CHGNet 0.3.0 (machine-learned potential) run on cubic CaO3V (space group No. 221), under an applied pressure of 6 GPa finished: cell volume per atom = 11.1 A^3/atom
r²SCAN+SOC run on rock-salt vanadium nitride (space group No. 225) finished: cell volume per atom = 8.6 A^3/atom; vs observed: volume 8.77 Å³/atom (diffraction)
PBE+U run on Gd2Pt2O7 (space group Fd-3m) finished: cell volume per atom = 12.7 A^3/atom
PET-OMat-S (machine-learned potential) run on tetragonal FeMnNi (space group No. 107), uniaxial strain ε = +0.75% along [001] (remark: not the ground state) finished: cell volume per atom = 11.3 A^3/atom
SevenNet-l3i5 (machine-learned potential) run on rhombohedral S8Sn3Ti (space group No. 166) finished: cell volume per atom = 23.5 A^3/atom
DFT-PBEsol run on As (space group Pm-3m) finished: cell volume per atom = 19.5 A^3/atom; vs observed: As (R-3m): volume 21.52 Å³/atom (299 K, diffraction)
PET-OMat-S (machine-learned potential) run on cubic Ag2CdPb (space group No. 216) finished: cell volume per atom = 22.4 A^3/atom
DFT-PBE run on TlI (space group Fm-3m) finished: cell volume per atom = 45.2 A^3/atom; vs observed: TlI (Pm-3m): volume 36.99 Å³/atom (diffraction)
DFT-PBEsol run on antifluorite dimagnesium carbide finished: cell volume per atom = 13.3 A^3/atom
MACE-MPA-0 (machine-learned potential) run on monoclinic AuCuHf4 (space group No. 12), -3% biaxial strain parallel to (001) finished: cell volume per atom = 19.0 A^3/atom
rVV10 run on hexagonal BN2Sb (space group No. 187) finished: cell volume per atom = 12.6 A^3/atom
SevenNet-l3i5 (machine-learned potential) run on InAlPSb (space group P3m1), -2.4% biaxial strain in the (10-10) plane finished: cell volume per atom = 27.1 A^3/atom
PET-OMat-S (machine-learned potential) run on Ba4CaZr5O15 (space group Cmmm) finished: cell volume per atom = 15.0 A^3/atom
PBE+D3(BJ) run on monoclinic Sb3ScSeTe5 (space group No. 6) finished: cell volume per atom = 29.9 A^3/atom
DFT-PBE run on Pb2LaTaO6 (space group C2/m) finished: cell volume per atom = 15.9 A^3/atom
SevenNet-0 (machine-learned potential) run on tetragonal O6Sn2TiZr (space group No. 123) finished: cell volume per atom = 13.6 A^3/atom